Simulation summary

| Compound | Space group | Case | Method | Remark | Result | experimental value |
|---|---|---|---|---|---|---|
| Ti2Ga5NaO12 | Pbam | - | r²SCAN | - | net magnetic moment μ 0.00 μB per atom | - |
| NaGe2H3O | R-3m | - | r²SCAN+rVV10, averaged at 300 K | - | mean hole effective mass m_h* 0.43 m₀ | - |
| pyrite-type RhSe2 | - | - | GGA-PBEsol | - | 300 K nanowire resistivity for a square cross section 8 nm on a side 75.9 μΩ cm | - |
| NdIr4B4 | P42/n | - | r²SCAN+rVV10 | 4f moments left out | net magnetic moment μ 0.00 μB per atom | - |
| Ba2AcAu3Si3 | P-6m2 | - | r²SCAN+rVV10 | - | majority-minus-minority spin polarisation of the current 0.0 %; square root of the Fermi-surface average of v_F² 5.18 10⁵ m/s; minimum directional plasma frequency 0.63 eV; ρλ figure of merit 21.8 10⁻¹⁶ Ω m²; minimum ρλ over the transport axes 14.9 10⁻¹⁶ Ω m²; product of bulk resistivity and mean free path along the least favourable axis 310.5 10⁻¹⁶ Ω m² | - |
| MgYb3 | Pm-3m | - | PET-OMat, quasi-harmonic to first order (on a structure that the potential relaxed and DFT didn't) | - | mean linear thermal expansivity at 300 K calculated with a machine-learned force field (MLFF) 13.8 ppm/°C; mean α_L (ML potential, 300–1000 K) 14.1 ppm/°C; MLIP-predicted mode-averaged Gruneisen parameter at T = 300 K 1.19; α_a(300 K) from a machine-learned interatomic potential 13.8 ppm/°C; α_b (300 K, MLIP) 13.8 ppm/°C; thermal expansion coefficient along the c axis at 300 K from a machine-learned potential 13.8 ppm/°C | - |
| In3AsSe3 | R3m | - | HSE06+D3 | - | calculated E_g^dir 0.17 eV; density 5.75 g cm⁻³ | - |
| Fe4LuP12 | Im-3 | - | r²SCAN | - | net magnetic moment μ 0.00 μB per atom | - |
| Ti3Ba4O10 | Fmm2 | - | r²SCAN | - | ε_s 36.7 | - |
| Li7Pb5 | P4/mmm | - | r²SCAN | - | formation energy -0.33 eV/atom | - |
| TeI | R-3m | - | r²SCAN with spin-orbit coupling | - | signed inversion gap at the r2SCAN level (positive if normal, negative if inverted) -0.46 eV | - |
| PbNb2O6 | C2/c | - | r²SCAN, of the electrons alone, at long wavelengths | - | refr. index 2.390; birefringence Δn 0.235 | PbNb2O6 (changbaiite (trigonal), R3m): refractive index 2.485 (at 589 nm, along c) |
| WCrHS4 | P3m1 | - | r²SCAN+rVV10 | - | mean atomic volume 16.5 A^3/atom | - |
| SnNb6Te | Pm-3 | - | r²SCAN | - | density 9.05 g cm⁻³; E_hull (compound itself excluded from the hull) -32 meV atom⁻¹; atomisation energy per atom 5.79 eV/atom; Fermi-level density of states 0.32 per eV per atom | - |
| Na2GeSe3 | P21/c | - | Pollmann-Büttner model on r²SCAN+rVV10, with the ions' screening | - | direct exciton binding energy including phonon screening 0.0715 eV; direct exciton radius including ionic screening 12.6 Å | - |
| CuI7 | P1 | gap: HSE06, wavelength: 589, thickness: 500 | r²SCAN+rVV10 with independent particles and HSE06's gap, at long wavelengths | - | index of refraction n(λ → ∞) at the independent-particle level 3.17; long-wavelength birefringence in the independent-particle approximation 2.318 | - |
| Sc2O3 | R-3c | temperature: 300 | Boltzmann equation in PET-MAD, on a structure that the potential relaxed and DFT didn't | - | directionally averaged lattice contribution to the thermal conductivity at 300 K (MLFF + BTE) 15.41 W m⁻¹ K⁻¹; highest principal lattice thermal conductivity at 300 K from the Peierls–Boltzmann equation with a machine-learned force field 16.61 W m⁻¹ K⁻¹; smallest eigenvalue of κ_lat (ML potential, phonon BTE, T = 300 K) 14.81 W m⁻¹ K⁻¹; lattice thermal conductivity anisotropy ratio κ_max/κ_min at 300 K (BTE, machine-learned potential) 1.12; directionally averaged lattice thermal conductivity κ_L of the isotopically pure crystal at 300 K from the phonon BTE with an ML potential 15.42 W m⁻¹ K⁻¹; mean ratio of phonon linewidth to phonon frequency at 300 K from the Boltzmann equation with MLIP force constants 1.4 % | Sc2O3 (Ia-3): thermal conductivity 17 W/(m K) (polycrystal, 300 K) |
| CdK6O4 | P63mc | - | r²SCAN with independent particles and HSE06's gap | - | IPA optical dielectric constant 3.08; V-number 13.2; difference in optical absorption threshold between polarizations 0.02 eV; photovoltaic efficiency limit for an absorber thickness of 500 nm 4.0 %; absorption coefficient at 589 nm 0.00 per μm | - |
| MgSrBaTeO6 | F-43m | - | r²SCAN | - | mean atomic volume 13.0 A^3/atom | - |
| chalcopyrite SnCdP2 | - | - | r²SCAN | - | maximum eigenvalue of the hole effective-mass tensor 0.46 m₀; splitting between the top two valence bands at the VBM 0.11 eV; smallest splitting between the lowest and next conduction bands near the conduction band minimum 0.92 eV; minimum splitting between the top two valence bands near the VBM 0.05 eV; average effective mass of the heavier carrier 0.40 m₀ | - |
| Rb2H2TeSe | C2/m | - | r²SCAN | - | optical dielectric constant calculated with r2SCAN 3.88 | - |
| Rb2WO4 | Fddd | - | r²SCAN | - | mean atomic volume 21.9 A^3/atom | Rb2WO4 (C2/m): volume 20.38 Å³/atom (diffraction) |
| NaBO2 | P21/c | - | HSE | - | calculated E_g 6.41 eV | - |
| AgTeSe | P-3m1 | - | GGA-PBEsol | - | formation energy 0.00 eV/atom | - |